DFT results

Q: What does r2SCAN+SOC give for tetragonal MgLi$_2$SiTe$_4$ in No. 121 (+2% uniaxial strain along [100])?
A: The volume per atom is 30.5 Å³ per atom.

Task: estimate the r2SCAN result for tetragonal CoPt$_4$Ni in No. 123 (+0.75% uniaxial strain along [100]).
Answer: volume per atom 14.0 Å³ per atom

Task: estimate the PET-OMAD-S (machine-learned potential) result for CrVO4-type InVO$_4$.
Answer: volume per atom 13.6 Å³ per atom
Measurements on it find a volume of 13.53 Å³/atom (diffraction).

Task: estimate the r2SCAN result for thortveitite-type In$_2$Si$_2$O$_7$.
Answer: volume per atom 12.0 Å³ per atom
Experimentally, it has a volume of 11.89 Å³/atom (300 K, diffraction).

Task: estimate the PBEsol result for orthorhombic CrMo$_2$Ir$_6$Zn$_3$ in No. 65.
Answer: volume per atom 13.8 Å³ per atom

Q: What does optB88-vdW give for orthorhombic WRh$_2$ in No. 63?
A: The volume per atom is 14.5 Å³ per atom.

Task: estimate the HSE06 result for cubic CsBH$_4$ in No. 216.
Answer: volume per atom 16.6 Å³ per atom

Task: estimate the SevenNet-0 (machine-learned potential) result for monoclinic Pb$_7$Sn$_3$ in No. 12.
Answer: volume per atom 30.8 Å³ per atom

Q: What does PET-OMat-S (machine-learned potential) give for monoclinic ordered CuGe$_2$Sb$_{2.5}$As$_{0.5}$ in No. 8?
A: The volume per atom is 27.7 Å³ per atom.

Task: estimate the PET-MAD-S 1.6 (machine-learned potential) result for cubic LiVOsPb in No. 216.
Answer: volume per atom 15.6 Å³ per atom

Task: estimate the PBEsol+D3(BJ) result for tetragonal Li$_2$GaF$_5$ in No. 123.
Answer: volume per atom 13.5 Å³ per atom

Task: estimate the r2SCAN result for hexagonal HfCu$_2$ in No. 191 (+2.25% biaxial strain in the (0001) plane).
Answer: volume per atom 15.1 Å³ per atom

Task: estimate the SCAN+rVV10 result for Mg2PtCu in Fm-3m.
Answer: volume per atom 14.8 Å³ per atom

Task: estimate the r2SCAN result for trigonal ZrMoC in No. 157.
Answer: volume per atom 14.4 Å³ per atom

Task: estimate the sX-LDA result for monoclinic BaSr$_2$Tl$_3$S$_3$Cl$_3$ in No. 8.
Answer: volume per atom 30.3 Å³ per atom

Q: What does r2SCAN+rVV10 give for orthorhombic CrNiIrPt in No. 47?
A: The volume per atom is 13.1 Å³ per atom.